Calculated properties

With HISS, we obtain for CuGaPd$_2$ (P4/mmm) ((001) in-plane biaxial strain of -0.8%) a computed band gap of 0.00 eV.

Calculations on B2 IrAl (Pm-3m) (+1.5% uniaxial strain along [001]) with LDA yield a computed band gap of 0.00 eV.

With GW (G0W0@PBE), we obtain for Pb2CdSnTe4 (R3m) a computed band gap of 0.41 eV.

With GGA-PBEsol, we obtain for Cr$_3$GaHfSe$_8$ (R3m) (parallel spin alignment) a computed band gap of 0.00 eV.

Calculations on AsCoS$_3$ (C2/m) (at the lattice parameters of CoPS$_3$) with r²SCAN+rVV10 yield a computed band gap of 0.00 eV.

Calculations on HfSn2Te6 (C2/m) (-1% uniaxial strain along [001]) with LDA yield a computed band gap of 0.00 eV.

Calculations on Nb2MoWS6Se2 (P1) (-2% biaxial strain in the (001) plane) with LDA yield a computed band gap of 0.00 eV.

Calculations on Y2AsSb (P3m1) with SOGGA yield a computed band gap of 0.00 eV.

Calculations on Os$_2$Sc (Fd-3m) (at the lattice parameters of NpOs$_2$) with HSE yield a computed band gap of 0.00 eV. Experimentally, unstrained Os2Sc (P63/mmc) has a band gap of 0 eV (a metal, no gap).

With HSE, we obtain for O$_8$Si$_3$Zr (P-42m) a computed band gap of 5.57 eV.

With GGA-PBEsol, we obtain for FeZn$_{13}$ (C2/m) (+2.4% biaxial strain parallel to (001), zero out-of-plane strain) a computed band gap of 0.00 eV.

Calculations on Ca7Bi3O2 (I4/mmm) (+2.4% biaxial strain in the (001) plane) with r²SCAN+D3(BJ) yield a computed band gap of 0.00 eV.

Calculations on CrCu$_2$Se$_4$Si (Pmn2$_1$) (+3.6% biaxial strain parallel to (100), zero out-of-plane strain) with GGA-PBEsol yield a computed band gap of 0.00 eV.

Calculations on IrGe (Pnma) (+3.6% shear strain between [100] and [001]) with SCAN yield a computed band gap of 0.00 eV. As measured, unstrained IrGe (B13, MnP type, Pnma) has a band gap of 0 eV (a metal, no gap).

With rev-vdW-DF2, we obtain for BiSbS4 (P1) a computed band gap of 0.92 eV.

With LDA, we obtain for SSeW (P3m1) a computed band gap of 0.44 eV. As measured, SSeW (P3m1) has an optical gap of 1.89 eV (film, 1 layer, 4 K, reflectance contrast and photoluminescence).

Calculations on Mo$_7$W$_5$ (P2/m) ((001) in-plane biaxial strain of +2%) with LDA yield a computed band gap of 0.00 eV.

Calculations on Ba$_2$NiPtSb$_2$ (P-6m2) with HSEsol yield a computed band gap of 0.00 eV.

Calculations on BiO$_2$ (P4$_2$/mnm) (initial structure: rutile) with optB88-vdW yield a computed band gap of 0.00 eV. Experiment gives BiO2 (C2/c) a band gap of 2.0 eV (powder).

With HSE06+D3(BJ), we obtain for ordered SnTe$_{0.25}$S$_{1.75}$ (P3m1) ((0001) in-plane biaxial strain of -1.5%) a computed band gap of 1.38 eV.

With DSH, we obtain for H$_{12}$MnO$_9$Te (R3) (under an applied pressure of 3 GPa) a computed band gap of 7.68 eV.

Calculations on tetragonal CaO$_3$Ti (I4/mcm) (uniaxial strain ε = +1.5% along [110]) with HSE yield a computed band gap of 3.78 eV. Experimentally, unstrained CaO3Ti (orthorhombic, Pnma) has a band gap of 3.6 eV.

Calculations on Ag2TlInS4 (I-4) with r²SCAN yield a computed band gap of 0.23 eV.

With HSE06+D3, we obtain for C12H7NO3 (P-1) (at 3 GPa) a computed band gap of 2.66 eV.